DFT results

r2SCAN gives LiCdAlS3 [Cm, monoclinic] a ΔEf of -1.25 eV/atom.

HSE06+D3(BJ) gives Cu2Bi2O2SSe [P4mm, tetragonal] (+2.4% axial strain in the [001] direction) a calculated electronic band gap of 1.47 eV. Measurements on unstrained BiCuOS0.5Se0.5 (alloy, P4/nmm) find a band gap of 0.89 eV (infrared diffuse reflectance).

PBEsol gives Rb2Na2ThO4 [C2/m, monoclinic] a Debye temperature ΘD from the average sound velocity of 263.2 K.

PBEsol predicts that LaYCu2Ga6 [Amm2, orthorhombic] has a density of states N(E) averaged over approximately EF ± 0.2 eV of 0.279 states/eV per atom, a modulus of rigidity (Hill average) of 48.59 GPa, an aggregate Young's modulus Y (VRH) of 123.9 GPa, a Poisson's ratio (Voigt–Reuss–Hill average) of 0.275, a longitudinal wave velocity of the polycrystalline aggregate of 4.678 km/s and a transverse sound velocity vt of the polycrystalline aggregate of 2.605 km/s.